Calculated properties

In2GaAl3N6 in Cm by LDA → formation enthalpy -1.0 eV per atom
AgSn₂ in Fm3̄m by PBEsol → formation enthalpy 0.0 eV per atom
L12 Pt₃Sn in Pm3̄m, -2.25% biaxial strain in the (110) plane by PET-OMAD-S (machine-learned potential) → V/N 16 A^3/atom [experiment: unstrained Pt3Sn (Pm-3m): volume = 16.00 Å³/atom (diffraction)]
ordered AlP₀.₃₇₅As₀.₆₂₅ in Pm, -2.4% uniaxial strain along [001] by LDA → effective mass of electrons 0.31 m0
ordered MoSe₀.₇₅S₁.₂₅ in Cm, -1.2% biaxial strain in the (100) plane by r²SCAN+D3(BJ) (remark: doubtful) → effective mass of electrons 0.56 m0
In₆WO₁₂ in R3̄, -1% uniaxial strain along [11-20] by HSE06@PBE → computed VBM–CBM gap 3.6 eV
Co in Fm-3m by PBEsol → elastic Debye temperature θD 529.0 K [experiment: Debye temperature = 410 K (cubic)]
Ga₅AlN₅P in P3m1 by PBEsol → lattice constant a 3.260 Å, c 16.22 Å, mass density 5.304 g/cm³, average nearest-neighbour interatomic distance 1.970 Å, minimum first-shell coordination distance d_min of P 2.211 Å, longest P bond length in the first coordination shell 2.361 Å
BiScAl₂O₆ in I4̄2m, at 4 GPa by PBEsol → hole effective mass (harmonic mean over directions) 0.974 m0
BaCaHf₂O₆ in P4/mmm by PBE → mass density 7.320 g/cm³, lattice constant a 4.151 Å
LaIr₃ in R3̄m, at 4 GPa by r2SCAN → V/N 18 A^3/atom
YLuAl₂O₆ in P3̄m1, -3.6% biaxial strain in the (0001) plane, other dimensions held by MACE-MPA-0 (machine-learned potential) → softest optical mode frequency at q = 0 (negative if unstable) 99.68 1/cm
Sr₂ZrNbO₆ in P4/mmm by SevenNet-l3i5 (machine-learned potential) → V/N 14 A^3/atom
Ta₃W₂Ru₅ in P2/m by r2SCAN → DOS near EF (about ±0.2 eV) 0.577 states/eV per atom
ordered GaTe₀.₅Se₀.₅, 2D sheet, +1% biaxial strain in its plane by MACE-MPA-0 (machine-learned potential) → softest optical mode frequency at q = 0 (negative if unstable) 47.33 1/cm
In₆GeSSe₄, 2D sheet by LDA → DOS near EF (about ±0.2 eV) 0.162 states/eV per atom